Calculated properties

Sn3PtS2Se6 in P2/m
functional: TASK
calculated E_g: 1.12 eV

3R-molybdenum diselenide, -1% uniaxial strain along [0001]
functional: HSE12
calculated E_g: 1.59 eV
experimental value: MoSe2 (3-layer polytype, R3m): optical gap 1.4 eV (nanostructure, 2 layers, 4 K, photoluminescence)

Mg2Zn3S2Te3 in R3m, -3% uniaxial strain along [1-100]
functional: r2SCAN+rVV10
calculated E_g: 0.94 eV

Ba4TeSI2 in P-1
functional: hybrid DFT (HSE06)
calculated E_g: 0.00 eV

Tl2SeCl4Br2 in I4/mmm, -3% biaxial strain in the (001) plane
functional: DSH
calculated E_g: 3.51 eV

HgGaCl4 in P-1, -1.2% uniaxial strain along [100]
functional: GW (G₀W₀@r2SCAN)
calculated E_g: 5.17 eV

strontium arsenide in R-3c
functional: hybrid DFT (HSE06)
calculated E_g: 1.52 eV

C8H9NOSe in P-1, at 1.5 GPa
functional: B1WC
calculated E_g: 4.03 eV

Sr2AuIn in Amm2
functional: DFT (r2SCAN)
calculated E_g: 0.00 eV

C20H16Br2 in P-1
functional: HSE06+D3
calculated E_g: 4.18 eV

ordered In0.5Ga0.5Se in P3m1
functional: TASK
calculated E_g: 1.68 eV

ordered Sn0.75Ge0.25Te in P2/c
functional: mTASK
calculated E_g: 0.44 eV

Ca2GeS4 in P21/m
functional: B3LYP
calculated E_g: 3.64 eV

C18H10Cl2O2Te2 in P-1
functional: DFT (LDA)
calculated E_g: 0.84 eV

TiNbW2Al12 in Pmmm
functional: hybrid DFT (HSE06)
calculated E_g: 0.00 eV

Ga3AlN3P in Imm2, Cm order with 42% unlike pairs
functional: AM05
calculated E_g: 0.00 eV

Ca2HfO4 in I4/mmm
functional: DFT (r2SCAN)
calculated E_g: 4.11 eV

NiMg3 in Pm-3m
functional: DFT (LDA)
calculated E_g: 0.00 eV

Hf2TlN in R3m
functional: hybrid DFT (HSE06)
calculated E_g: 0.00 eV

Na2UF8 in I4/mmm
functional: DFT (r2SCAN)
calculated E_g: 3.21 eV

1T-niobium diselenide, -2.4% uniaxial strain along [1-100]
functional: HSE06+D3(BJ)
calculated E_g: 0.00 eV
experimental value: unstrained NbSe2 (trigonal prismatic polymorph): band gap 0 eV (a metal, no gap)

Ti3Ir in Immm
functional: hybrid DFT (HSE06)
calculated E_g: 0.00 eV
experimental value: Ti3Ir (Pm-3n): band gap 0 eV (a metal, no gap)

Pd3P2O8 in P-1
functional: hybrid DFT (HSE06)
calculated E_g: 2.73 eV

Ba5SrLa2In8 in I4/mmm
functional: hybrid DFT (HSE06)
calculated E_g: 0.00 eV

Mg3Nb6O11 in P-3m1, +0.75% biaxial strain in the (10-10) plane
functional: LC-ωPBE
calculated E_g: 6.39 eV

AlFe2Si in Fm-3m
functional: DFT (r2SCAN)
calculated E_g: 0.00 eV

WPt2S4Se2 in P3m1
functional: hybrid DFT (HSE06)
calculated E_g: 0.00 eV

ordered Hf0.5Ti0.5O2 in P-42_1m
functional: DFT (r2SCAN)
calculated E_g: 2.68 eV
experimental value: Hf0.5Ti0.5O2 (orthorhombic, Pbcn): optical gap 3.42 eV (film, annealed, indirect allowed transition, XPS Hf:Ti 0.38:0.62, optical absorption)

LaZrPd6 in P4/mmm, +1.5% uniaxial strain along [100]
functional: hybrid DFT (HSE06)
calculated E_g: 0.00 eV

MgMnSe2 in P-4m2, -1% biaxial strain in the (001) plane
functional: hybrid DFT (HSE06)
calculated E_g: 2.53 eV

WRuIr2O8 in Cmm2
functional: DFT (r2SCAN)
calculated E_g: 0.00 eV

BiAs3Se6 in P2_1/m, -1.5% biaxial strain in the (001) plane
functional: B3LYP
calculated E_g: 1.56 eV